Calculations on zirconium diantimonide in P4/nmm with GGA-PBEsol yield a volume per atom of 23.8 Å³/atom. Measurements on ZrSb2 (Pnnm) find a volume of 24.13 Å³/atom (diffraction).
Calculations on Cs4Sn3PbSb4 in P3m1 with PET-MAD-S 1.6 (machine-learned potential) yield a volume per atom of 42.1 Å³/atom.
Calculations on B-type Sc2O3 in C2/m with PET-OMat-S (machine-learned potential) yield a volume per atom of 11.4 Å³/atom. When Sc2O3 (Ia-3) is measured, the volume is 11.80 Å³/atom (diffraction).
With r²SCAN, we obtain for ordered InSb₀.₇₅P₀.₂₅ in Cm (+2% uniaxial strain along [001]) a volume per atom of 33.0 Å³/atom.
With r²SCAN, we obtain for ZrNbCu2Si4 in P4mm a volume per atom of 14.7 Å³/atom.
Calculations on B19 VPt with optB88-vdW yield a volume per atom of 14.3 Å³/atom. When VPt (P4/mmm) is measured, the volume is 14.08 Å³/atom (diffraction).
Calculations on Hg₇S₅Te₂ in R3m with r²SCAN yield a volume per atom of 28.6 Å³/atom.
Calculations on BiSbSe3 in P21/m with HSE06 yield a volume per atom of 31.3 Å³/atom.
Calculations on lead disulfide in I4/mcm with TPSS yield a volume per atom of 23.6 Å³/atom.
Calculations on FeB-type hafnium monosilicide with HSE12s yield a volume per atom of 17.0 Å³/atom. Measurements on it find a volume of 16.97 Å³/atom (diffraction).
Calculations on the potassium sodium selenide KNaSe in P4/nmm with LDA yield a volume per atom of 26.5 Å³/atom. Experimentally, KNaSe (Pnma) has a volume of 28.00 Å³/atom (diffraction).
Calculations on the silver zinc lead sulfide Ag₂ZnPbS₄ in I4̄ (-0.5% biaxial strain in the (001) plane) with PET-OMat-S (machine-learned potential) yield a volume per atom of 24.3 Å³/atom.